First-principles data

Calculations on tetragonal ordered AlP0.75As0.25 (space group P-4m2) (-1% biaxial strain in the (001) plane) with rSCAN yield a volume of 20.8 Å³ per atom. Calculations on rhombohedral YAsO3 (space group R3m) with HSE06 hybrid DFT yield a volume of 17.4 Å³ per atom. With BEEF-vdW, we obtain for orthorhombic Cd3SSe2 (space group Immm) a volume of 23.3 Å³ per atom. Calculations on In3AuAs4 (space group I-42m) with PET-OMAD-S (machine-learned potential) yield a volume of 27.1 Å³ per atom. With r2SCAN+D3(BJ), we obtain for cubic Cd6ZrO8 (space group Fm-3m) a volume of 13.7 Å³ per atom. With rVV10, we obtain for trigonal Sn3S5Te (space group P31m) a volume of 25.4 Å³ per atom. With r2SCAN meta-GGA, we obtain for tetragonal Zr2NiAu (space group P4mm) a volume of 18.2 Å³ per atom. With OFR2, we obtain for monoclinic ordered Ga0.25Al0.75N (space group C2/m) (-3% biaxial strain in the (001) plane) a volume of 8.2 Å³ per atom. With TM, we obtain for ilmenite-type LiAsO3 a volume of 9.5 Å³ per atom. As measured, LiAsO3 (R-3) has a volume of 9.48 Å³/atom (diffraction). With r2SCAN meta-GGA, we obtain for tetragonal YZnGa2Al4 (space group P4/mmm) a volume of 18.5 Å³ per atom. With HSE06 hybrid DFT, we obtain for tetragonal ordered Mg0.2Hg0.8S0.2Te0.8 (space group I-4m2) (at 1.5 GPa) a volume of 31.9 Å³ per atom. Calculations on VWRuC (space group P-6m2) with DFT (PBEsol) yield a volume of 11.9 Å³ per atom.